Within HSE06 hybrid DFT, zinc blende AsIn is found to have a computed widest band gap in the vicinity of the Fermi level of 0.505 eV and a computed E_gap (HOMO-LUMO) of 0.505 eV. When it is measured, the band gap is 0.36 eV (sphalerite, at Γ). Within HISS, neutral antisite In on the Al sublattice in Al2GaInN4 (I-42m, no. 121) (40 atoms/cell) is found to have a computed widest band gap in the vicinity of the Fermi level of 3.876 eV and a computed E_gap (HOMO-LUMO) of 3.876 eV. Within HSE06 hybrid DFT, substitutional O on the S site in Li6S2Se (C2/m, no. 12) (substitution level 1/8) is found to have a computed widest band gap in the vicinity of the Fermi level of 3.995 eV and a computed E_gap (HOMO-LUMO) of 3.995 eV. Within DFT-LDA, Li substituting for Mg (site 2 of 3) in Mg5Zn3O8 (P2/m) (1 in 10) is found to have a computed widest band gap in the vicinity of the Fermi level of 3.072 eV and a computed E_gap (HOMO-LUMO) of 0.000 eV. Within HSE06 hybrid DFT, substitutional Na on the Cd site in Ag2CdS4Si (Pmn21, no. 31) (substitution level 1/4) is found to have a computed widest band gap in the vicinity of the Fermi level of 2.237 eV and a computed E_gap (HOMO-LUMO) of 0.000 eV. As measured, undoped Ag2CdS4Si (Pmn21) has a band gap of 2.56 eV (powder, diffuse reflectance). GeN8Y6Zn (P-42m, no. 111) was studied in DFT (PBEsol), where its computed widest band gap in the vicinity of the Fermi level equals 0.381 eV and its computed E_gap (HOMO-LUMO) equals 0.381 eV. Neutral interstitial O in BiNbO6Sr2 (R3, no. 146) (30 atoms/cell) was studied in DFT (PBEsol) (remark: doubtful: two programs disagree under PBEsol), where its computed widest band gap in the vicinity of the Fermi level equals 1.385 eV. Within HSE06 hybrid DFT, Ba3N2OZn (P4/mmm, no. 123) is found to have a computed widest band gap in the vicinity of the Fermi level of 1.310 eV and a computed E_gap (HOMO-LUMO) of 1.310 eV. Within HSE06 hybrid DFT, a neutral missing Cd atom (next to 3 S and 1 Se) in Cd5S4Se2Zn (Pmm2, no. 25) (24 atoms/cell) (remark: doubtful: the moment doesn't fit the electron count, so bands are partly filled on this k-mesh) is found to have a computed widest band gap in the vicinity of the Fermi level of 1.679 eV, a computed E_gap (HOMO-LUMO) of 0.000 eV, a total spin moment per cell of 1.5 Bohr magnetons and a largest on-site spin moment of 0.364 Bohr magnetons. Within HSE06 hybrid DFT, neutral interstitial O in Cd2GaNaO4 (I-42m, no. 121) (40 atoms/cell) is found to have a computed widest band gap in the vicinity of the Fermi level of 2.222 eV and a computed E_gap (HOMO-LUMO) of 2.222 eV. Within HSE06 hybrid DFT, Ta substituting for Pb in tetragonal PbTiO3 (P4mm) (1 in 8) is found to have a computed widest band gap in the vicinity of the Fermi level of 2.194 eV and a computed E_gap (HOMO-LUMO) of 0.000 eV. Substitutional Ru on the In site (site 2 of 3) in AlIn2P3 (C2, no. 5) (substitution level 1/16) was studied in r2SCAN meta-GGA, where its computed widest band gap in the vicinity of the Fermi level equals 0.360 eV and its computed E_gap (HOMO-LUMO) equals 0.124 eV.